{"compound": "W2IrN", "space_group": "P-6m2", "method": "PBEsol", "intrinsic resistivity at 300 K [μΩ·cm]": 17.7}
{"compound": "LuAuGe", "space_group": "P6_3mc", "method": "PBEsol", "intrinsic resistivity at 300 K [μΩ·cm]": 69.1, "experiment": "resistivity 90 μΩ cm (polycrystal, 300 K)"}
{"compound": "La2H5", "space_group": "P4/mmm", "method": "r2SCAN", "intrinsic resistivity at 300 K [μΩ·cm]": 68.2}
{"compound": "LuCo2Ge2", "space_group": "I4/mmm", "method": "PBEsol", "intrinsic resistivity at 300 K [μΩ·cm]": 17.4}
{"compound": "AuCu3-type YIn3", "method": "r2SCAN", "intrinsic resistivity at 300 K [μΩ·cm]": 13.2, "experiment": "resistivity 8 μΩ cm (single crystal, 295 K, four-wire resistance)"}
{"compound": "La2YbPd2", "space_group": "Cmmm", "method": "PBEsol", "intrinsic resistivity at 300 K [μΩ·cm]": 49.4}
{"compound": "ThRhAu", "space_group": "P4/nmm", "method": "PBEsol", "intrinsic resistivity at 300 K [μΩ·cm]": 18.9}
{"compound": "OsRhAl2", "space_group": "Fm-3m", "method": "PBEsol", "intrinsic resistivity at 300 K [μΩ·cm]": 2.8}
{"compound": "Sc3Be8P8", "space_group": "P-3m1", "method": "PBEsol", "intrinsic resistivity at 300 K [μΩ·cm]": 30.0}
{"compound": "MgAg2", "space_group": "Cmcm", "method": "PBEsol", "intrinsic resistivity at 300 K [μΩ·cm]": 3.5}
{"compound": "LaIrSi2", "space_group": "Cmcm", "method": "r2SCAN", "intrinsic resistivity at 300 K [μΩ·cm]": 32.1}
{"compound": "LuCuZnIn", "space_group": "F-43m", "method": "r2SCAN", "intrinsic resistivity at 300 K [μΩ·cm]": 10.1}